Calculated properties

HSE06+D3 run on pyrite-type OsSe₂ finished: a-axis lattice constant = 5.876 Å [measured: a = 5.93 Å (C2 (pyrite type))]
vdW-DF3-opt2 run on α-NiS (No. 194) finished: bulk modulus = 145 GPa [measured: bulk modulus 156 GPa (NiAs type, isothermal, powder XRD)]
r2SCAN run on cotunnite-type PbBr₂ (No. 62) finished: a-axis lattice constant = 8.151 Å, lattice parameter b = 4.738 Å, c lattice constant = 9.808 Å [measured: a = 8.068, b = 4.767, c = 9.466 Å (on the paper's own axes)]
revPBE+D3 run on β-PbO₂ finished: V/N = 15 Å³ per atom [measured: volume 13.88 Å³/atom (diffraction)]